Computed values

compound & symmetry & system & theory & remark & calculated direct gap E$_g$,dir [eV] & experiment \\
\hline
elpasolite Cs2LiYCl6 & Fm-3m & at 6 GPa & LDA (VWN) & - & 4.609 & Cs2LiYCl6 (Fm-3m) at ambient pressure: band gap 7.5 eV (estimate from optical spectroscopy) \\
Cd$_6$Se$_5$Te & P3m1, #156 & - & r2SCAN meta-GGA & - & 0.496 & - \\
InGaAl2SbAs3 & Amm2 & - & HSE06@PBE & - & 1.125 & - \\
naquite (FeSi) & - & at 16 GPa & DFT (PBEsol) & doubtful: the gap is so narrow that the bands may be crossed or inverted & 0.148 & FeSi (P213) at ambient pressure: smallest direct gap 0.08 eV (single crystal, 4.2 K, infrared reflectivity and THz spectroscopy) \\
LaAlO3 & I4/mcm & +1% uniaxial strain along [001] & DFT (PBE) & - & 3.583 & unstrained LaAlO3 (perovskite, R-3c): band gap 5.6 eV \\
NaHP$_2$O$_6$ & R32, #155 & - & PBE+D3(BJ) & - & 1.863 & - \\
ZnPb$_2$I$_6$ & P3m1, #156 & - & HSE06@PBE & - & 2.464 & - \\
ordered Sn$_{0.5}$Ge$_{1.5}$SiN$_4$ & Pm, #6 & +1.6% uniaxial strain along [010] & DFT (PBEsol) & - & 2.133 & - \\
ordered Ba$_{0.5}$Sr$_{0.5}$Hf$_{0.5}$Ti$_{0.5}$O$_3$ & Pmmm, #47 & - & HSE06 hybrid DFT & - & 3.857 & - \\
ordered MgZr$_{0.5}$Ti$_{0.5}$S$_3$ & R3, #146 & - & r2SCAN meta-GGA & - & 1.629 & - \\
Bi2O2Se & I4/mmm & +1.5% uniaxial strain along [001] & GW (G0W0@PBE) & - & 1.863 & - \\
cubic perovskite PbSnO3 & Pm-3m & - & LAK & - & 3.261 & PbSnO3 (Fd-3m): band gap 2.8 eV (powder, UV-vis diffuse reflectance) \\
ordered PbZr$_{0.5}$Ti$_{0.5}$O$_3$ & Amm2, #38 & +1% uniaxial strain along [100] & PBE0 & - & 3.997 & - \\
brookite TiO$_2$ & Pbca, #61 & - & DFT (PBE) & - & 2.364 & band gap 3.0 eV (brookite) \\
CaY$_2$Se$_4$ & Fd$\bar{3}$m, #227 & - & HSE06@PBE & - & 3.123 & - \\
VTa$_3$O$_{10}$ & Amm2, #38 & - & PBEsol0 & - & 3.983 & - \\